Calculated properties

HSE06 run on LiMg2Zr [P4/mmm] finished: calculated band gap = 0.00 eV
PET-OMAD-S (machine-learned potential) run on ordered Ge0.4Sn0.6 [R3m], +3% isotropic strain within the (0001) plane (remark: without LO-TO splitting) finished: highest phonon wavenumber at q = 0 (without LO–TO splitting) = 213 cm^-1
HSE06 run on Ga3AlBAs5 [R3m], on the lattice of Ga3AlBP5 finished: calculated band gap = 1.09 eV
HSE06 run on LaS2Sc [P4/mmm] finished: mean atomic volume = 21.9 Å³/atom
GGA-PBEsol run on O4SiZr [I-4m2] finished: mean atomic volume = 23.4 Å³/atom [measured: O4SiZr (I41/amd): volume = 10.90 Å³/atom (diffraction)]
HSE06 run on AgCsTe [P-6m2] finished: mean atomic volume = 38.2 Å³/atom
HSE06 run on ordered Sr1.5Ca0.5AuSb [P-4m2] finished: formation enthalpy = -0.97 eV/atom
GGA-PBEsol run on AuGaNiSr [R3m] finished: density of states N(E) averaged over approximately EF ± 0.2 eV = 0.518 states/eV per atom, mean Fermi velocity ⟨vF⟩ = 6.080 10⁵ m/s, shear modulus (VRH average) = 27.68 GPa, Young's modulus E in the Hill approximation = 72.62 GPa, elastic constant C11 = 131.9 GPa, elastic constant C12 = 58.21 GPa